Calculated properties

Formula & Symmetry & Case & expt. & Theory & Remark & Result \\
\hline
TeCrO₆ & Pm & ultrathin sheet, 2-layer & - & PBE+D3(BJ) & doubtful & cleaving energy 0.33 J m-2 \\
half-Heusler ScPdSb & F-43m & (110) surface, 8.9 Å film & bulk ScPdSb (F-43m): band gap = 0.23 eV & HSE06 & - & computed band gap 0.45 eV \\
SnGeSeTe & Pm, No. 6 & isolated sheet, 1 layer & - & rev-vdW-DF2 & doubtful & valence band maximum below the vacuum level 4.88 eV \\
Bi4AsTe4Cl & C2/m & sheet, 1 layer & - & PBE+D3 & - & electron affinity 4.52 eV \\
InSc$_{2}$N$_{3}$ & P3m1, No. 156 & (11-20) surface, 6.9 Å film & - & LDA & - & valence band maximum below the vacuum level 4.37 eV \\
Sr$_{2}$GaAl$_{2}$Ge & Pmm2, No. 25 & Zn atom occupying a Ga lattice site (Zn$_\text{Ga}$), 1 in 4 & - & PBEsol & - & electronic density of states near the Fermi level (within about 0.4 eV) 0.435 states/eV per atom \\
Sn$_{3}$Ge$_{2}$ & Cm, No. 8 & - & - & LDA & - & computed HOMO-LUMO energy gap ΔE$_{HL}$ 0.000 eV \\
Hf$_{2}$SSe$_{3}$ & P3m1, No. 156 & neutral Se monovacancy (V$_\text{Se}$) (site 6 of 6), 36-atom cell & - & PBE+D3(BJ) & - & avg. 1NN radial relaxation around the defect (+ outward, − inward) 0.298 Å; greatest distance moved by any host atom 0.321 Å \\
Ga3AlP2As2 & Cm & - & - & PBEsol & - & shortest interatomic distance 2.361 Å \\
BaSrSbVO$_{6}$ & Pm, No. 6 & - & - & PET-OMat-S (machine-learned potential) & doubtful: it relaxed to a cell whose proportions differ from the given one's by over 8% & polycrystalline transverse sound velocity 2.462 km/s; θ$_{D}$ from the mean sound velocity 317.7 K \\
MgPb4SnSe5S & Pm & - & - & PET-OMAD-S (machine-learned potential) & - & bulk modulus B$_{0}$ 49 GPa \\
B20 MnSi & P2$_{1}$3, No. 198 & (001) surface, 4.5 Å film & - & PBE & - & workfunction 4.41 eV \\